Computed values

r²SCAN run on zirconium germanide ZrGe₂ in P6₂22, #180 finished: heat of formation = -0.51 eV per atom
r²SCAN run on cesium lanthanum oxide CsLa₁₈O₂₇ in C2/m, #12 finished: net spin moment = 0.00 μB per atom
r²SCAN run on orthorhombic SmInO₃ finished: crystallographic density Dx = 7.78 g/cm³, decomposition energy ΔEd (compound minus competing phases) = 15 meV per atom
r2SCAN+rVV10 run on rubidium sodium arsenide RbNa₂As in Pmmn, #59 finished: bulk modulus = 16 GPa
r2SCAN+rVV10 run on CsLi2TlTiO4 in P1 finished: Wulff area fraction of the main facet family = 25 %
r2SCAN+rVV10 run on cadmium telluride CdTe₂ in Pnnm, #58 finished: calculated bandgap = 0.16 eV; vs expt.: CdTe2 (Pa-3): band gap 1.08 eV (film, indirect gap)
r²SCAN run on intermetallic La₅Ni₁₁ in R3m, #160, Cᵢ defect finished: binding energy (BE) of one additional C atom = 0.65 eV, relaxation volume of one C interstitial = 21.9 Å3, change in total magnetic moment of the cell on adding one C atom = 0.00 Bohr magnetons
r²SCAN run on manganese aluminum boride MnAl₂B in Pmmm, #47, (001) surface plane, slab: large finished: energy of hydrogen adsorption with the regularized-restored SCAN (r²SCAN) functional = -0.04 eV, energy of nitrogen adsorption with the regularized-restored SCAN (r²SCAN) functional = -1.27 eV, difference in adsorption energies (H minus N) at the r²SCAN level = 1.23 eV
r²SCAN run on lithium rhenium oxide LiReO₄ in I4₁cd, #110 finished: ECS flatness = 1
HSE06 run on MgAlSbTe in Pmn2₁, #31 finished: calculated minimum vertical gap between the valence and conduction bands = 2.33 eV, calculated Eg^SOC = 2.16 eV
r²SCAN run on intermetallic Mn₂Ni₃In(112̄0) surface in P3̄m1, #164 finished: work function = 4.58 eV
r²SCAN run on KNaBa4C12H7 in P3m1 finished: area-averaged γ of the equilibrium crystal shape (ECS) = 0.34 J m-2, Wulff area fraction of the main facet family = 81 %, ECS flatness = 8.83, elongation of the equilibrium crystal habit = 1, degree of sphericity of the equilibrium crystal habit = 0.47